First-principles data

4H-zinc sulphide (P6$_{3}$mc), (0001) in-plane biaxial strain of -1.6%; GGA-PBE; lattice constant a: 3.791 Å; c lattice constant: 12.73 Å; calculated density: 4.085 g/cm^3; mean distance to the closest neighbouring atom: 2.340 Å; d$_{min}$(S–first shell): 2.339 Å; d$_{max}$ from S to its first coordination shell: 2.358 Å [experiment: unstrained ZnS (4H, P63mc): a = 3.82, c = 12.48 Å; unstrained ZnS (hexagonal, P63mc): density = 4.09 g/cm³]
tetragonal O6 Sn1 Sr2 Zr1 (I4/m); rigid-ion Morse (force field); lowest zone-centre optic mode frequency (negative when imaginary): -45.22 cm-1
monoclinic ordered Si$_{0.5}$Ge$_{0.125}$Sn$_{0.375}$ (P2); LDA (remark: doubtful: it includes the strain energy of another functional's geometry); formation energy from the elements: 0.1 eV/atom
cubic MnSe (manganese selenide) (Fm$\bar{3}$m); SevenNet-0 (machine-learned potential); atomic volume: 20 A^3/atom [experiment: MnSe (P63mc): volume = 24.70 Å³/atom (diffraction)]
ZnCdGa4O8 (F-43m); LDA; average electron effective mass: 0.22 m_e
tetragonal Co2 Cu1 (I4/mcm), pressurized to 3 GPa; MEAM (force field); atomic volume: 12 A^3/atom
rhombohedral ordered Ge$_{0.25}$Si$_{0.75}$ (R$\bar{3}$m); LDA; computed band gap E$_{g}$: 0.0 eV
Zn2SSe (P-4m2), +2.4% uniaxial strain along [001]; GGA-PBE; lattice constant a: 3.921 Å; c lattice constant: 5.722 Å; calculated density: 4.563 g/cm^3; mean distance to the closest neighbouring atom: 2.407 Å; d$_{min}$(Se–first shell): 2.470 Å; d$_{max}$ from Se to its first coordination shell: 2.470 Å
rock-salt aluminum nitride, (111) in-plane biaxial strain of +1%; r²SCAN; atomic volume: 8 A^3/atom [experiment: unstrained AlN (P63mc): volume = 10.43 Å³/atom (diffraction)]
monoclinic Au1 Ni1 (C2/m); GGA-PBE; magnetization M: 0.2 μB/atom
hexagonal Nb1 S4 Sb1 (P$\bar{6}$m2); rVV10; bulk modulus B: 44 GPa
hexagonal Ga2 Y1 (P6/mmm); WC; atomic volume: 20 A^3/atom [experiment: volume = 21.10 Å³/atom (diffraction)]
Se1 Sn1 Te1, two-dimensional crystal, in the MoSeTe lattice; HSE (remark: doubtful: this k-mesh is coarse for a metal); electron work function: 5.9 eV
trigonal SiC (silicon carbide) (P3m1); RPBE (remark: doubtful: it includes the strain energy of another functional's geometry); formation energy from the elements: -0.2 eV/atom [experiment: SiC (phase not stated): formation enthalpy = -0.338 eV/atom (298 K, marked uncertain)]
tetragonal Ge2 La1 Ni1 Pd1 (P4/nmm); GGA-PBE; maximum local spin moment: 0.000 μ_B
TiPdSi2 (Pmn21), -1.5% biaxial strain in the (001) plane; GGA-PBE; d$_{max}$ from Ti to its first coordination shell: 3.365 Å; strain component in the direction normal to (001): 1.315 %
HfWO5 (Pmn21), -1.5% uniaxial strain along [100]; GGA-PBEsol; computed direct gap E$_{g}$,dir: 0.925 eV
rhombohedral F4 In1 Na1 (R$\bar{3}$m); GGA-PBE; average electron effective mass: 0.58 m_e
orthorhombic ordered Ba$_{0.5}$Sr$_{0.5}$ZrO$_{3}$ (Amm2); HSE06@PBE; computed direct gap E$_{g}$,dir: 5.473 eV
orthorhombic Mg5 Se7 Zn2 (Immm); r²SCAN; average electron effective mass: 0.40 m_e
beta-copper(I) chloride, (0001) in-plane biaxial strain of +3%; GFN1-xTB (tight binding) (remark: without LO-TO splitting); top zone-centre optical mode: 247 cm-1 [experiment: unstrained CuCl (F-43m): highest zone-centre phonon = 173 cm⁻¹ (single crystal, 80 K, Raman)]
tetragonal O9 Pb3 Sn1 Ti2 (P4mm); PBEsol+U; average electron effective mass: 0.49 m_e
WCrN (P4/nmm); WC; computed band gap E$_{g}$: 0.0 eV
orthorhombic Bi1 Hf2 K1 O6 (Amm2); SevenNet-0 (machine-learned potential); lowest zone-centre optic mode frequency (negative when imaginary): 40.45 cm-1
Ga4 In2 S3 Se3, two-dimensional crystal, uniaxial ε = +3% along the shortest lattice translation; GGA-PBEsol (remark: doubtful); ionization potential (IP): 6.0 eV
CuSn4 (Ccce); GGA-PBEsol; atomic volume: 23 A^3/atom
trigonal Bi1 Ge2 S5 Sb1 (P3m1); rVV10; computed band gap E$_{g}$: 0.5 eV
Cr3SiO8 (Pmmm), +2.4% uniaxial strain along [001], other dimensions held; GGA-PBE; mean distance to the closest neighbouring atom: 1.872 Å; d$_{min}$(O–first shell): 1.841 Å; d$_{max}$ from O to its first coordination shell: 2.036 Å
WTe$_{2}$ (tungsten ditelluride), two-dimensional crystal, both in-plane lattice constants changed by -1.5%; GGA-PBEsol; average DOS within approximately ±0.2 eV of the Fermi level: 0.186 states/eV per atom; elastic strain energy: 7.755 meV atom⁻¹; average in-plane stress σ$_{2D}$ (+ tensile, − compressive): -2.247 N/m
monoclinic ordered Hf$_{0.5}$Zr$_{0.5}$O$_{2}$ (Pc), pressurized to 1.5 GPa; HSEsol; computed direct gap E$_{g}$,dir: 5.365 eV
α-germanium telluride (R3m); GGA-PBEsol; atomic volume: 26 A^3/atom [experiment: GeTe (Fm-3m): volume = 27.16 Å³/atom (diffraction)]
Cl4 Cr2 Fe1 In1 O4, two-dimensional crystal; r2SCAN+rVV10 (remark: not the ground state); magnetization M: 0.9 μB/atom